First-principles data

Calculations on Sn2Si3Ge5 (space group R3m) with GFN1-xTB (tight binding) yield a shear modulus (Hill average) of 30.49 GPa, a Young's modulus (Hill average) of 79.59 GPa, an elastic constant C11 of 112.5 GPa, an elastic constant C12 of 47.00 GPa, an elastic constant C13 of 41.91 GPa and an elastic constant C33 of 126.6 GPa. Calculations on Y2CuSn (space group P4/mmm) with HSE06 yield an energy of formation of -0.51 eV per atom. With MACE-MPA-0+D3(BJ) (machine-learned potential), we obtain for TeAsI (space group P6₃mc) a bulk modulus of 28 GPa. Calculations on In₃GaNSb₃ (space group Pm) with PET-OMat-S (machine-learned potential) yield a volume of 29.0 Å³ per atom. Calculations on AlB₂P₂As (space group I4̄m2) with SevenNet-l3i5 (machine-learned potential) yield a lowest optical phonon at the zone centre (negative if imaginary) of 152.4 cm⁻¹. Calculations on SnSi₂ (space group P3m1) ((0001) biaxial strain, ε = +2.4%) with r2SCAN yield an energy relative to the unstrained cell of 13.89 meV/atom and a mean in-plane stress, positive in tension of 3.601 GPa. Calculations on ZrPt2S6 (space group C2/m) with r2SCAN (remark: doubtful: it includes the strain energy of another functional's geometry) yield an energy of formation of -0.87 eV per atom. Calculations on Ca₂MgIn₃Zn₄ (space group C222) with HSE06 yield a density of states within about 0.4 eV of the Fermi level of 0.360 states/eV per atom and a highest zone-centre vibration of the computed cell of 240.7 cm⁻¹. Calculations on TaVSn (space group Imma) with PBEsol yield a density of states within about 0.4 eV of the Fermi level of 0.842 states/eV per atom. Calculations on ZnSnO₂ (space group I4mm) with r2SCAN yield a volume of 15.9 Å³ per atom. With MACE-MPA-0 (machine-learned potential), we obtain for PtNiSi (space group P3m1) ([11̄00] axis strained uniaxially by +3.6%) a volume of 13.8 Å³ per atom. Experimentally, unstrained CaTe (Fm-3m) has a volume of 31.93 Å³/atom (diffraction). With PBEsol, we obtain for rock-salt CaTe (space group Fm-3m) (+4.5% biaxial strain in the (110) plane) a volume of 33.1 Å³ per atom.